Simulation summary

## monoclinic Ge2SSe (space group P21/m, monoclinic), -2.4% uniaxial strain along [100]
GW (G0W0 from PBE) results
theoretical smallest direct gap: 1.331 eV
experiment: unstrained Ge2SSe (alloy, Pnma): smallest direct gap 1.38 eV (polarised absorption and photoreflectance)

## hexagonal LiO (space group P63/mmc, hexagonal), +0.5% uniaxial strain along [11-20]
PBE results
theoretical smallest direct gap: 2.249 eV
experiment: unstrained LiO (P63/mmc): optical gap 3.0 eV (powder, 295 K, UV/Vis diffuse reflectance)

## rhombohedral Cu3NaO2 (space group R-3m, rhombohedral)
GW (G0W0 from LDA) results
theoretical smallest direct gap: 2.492 eV

## wurtzite AlN (space group P63mc)
GW (G0W0 from PBE) results
theoretical smallest direct gap: 5.645 eV
experiment: band gap 6.1 eV (direct)

## LN-type TiZnO3
LDA results
theoretical smallest direct gap: 2.865 eV
experiment: TiZnO3 (R-3): band gap 3.06 eV

## orthorhombic Ta2O5 (space group Cmmm, orthorhombic), +2% uniaxial strain along [010]
LDA results
theoretical smallest direct gap: 2.787 eV
experiment: unstrained Ta2O5 (Amm2): band gap 4.0 eV (powder, diffuse reflectance)

## HfSnS4 (space group P-3m1), +1% uniaxial strain along [11-20]
HSE06@PBE results
theoretical smallest direct gap: 2.541 eV

## cubic LiNaSe (space group F-43m, cubic)
PBE0@PBE results
theoretical smallest direct gap: 4.042 eV

## tetragonal MgSnS2 (space group I4mm, tetragonal)
HSE06@PBE results
theoretical smallest direct gap: 1.847 eV

## rhombohedral Al3Ga2P3As2 (space group R3m, rhombohedral), +2.25% uniaxial strain along [0001]
PBE+D3(BJ) results
theoretical smallest direct gap: 1.090 eV

## α-GaN
B3PW91 results
theoretical smallest direct gap: 3.154 eV
experiment: band gap 3.39 eV (300 K)

## cubic PbCsBr3 (space group Pm-3m, cubic), +2% biaxial strain in the (111) plane
GW (G0W0 from PBE) results
theoretical smallest direct gap: 2.789 eV

## orthorhombic ZrAg2SrTe4 (space group Cmm2, orthorhombic)
r²SCAN results
theoretical smallest direct gap: 1.450 eV

## trigonal ZnCdMg4O6 (space group P-3m1, trigonal)
HSE06@PBE results
theoretical smallest direct gap: 3.944 eV

## rhombohedral AlSc4N5 (space group R-3m, rhombohedral), +2.4% shear strain between [11-20] and [1-100]
PBE results
theoretical smallest direct gap: 1.217 eV

## monoclinic Ga2InLuO6 (space group Cm, monoclinic)
revPBE results
theoretical smallest direct gap: 2.008 eV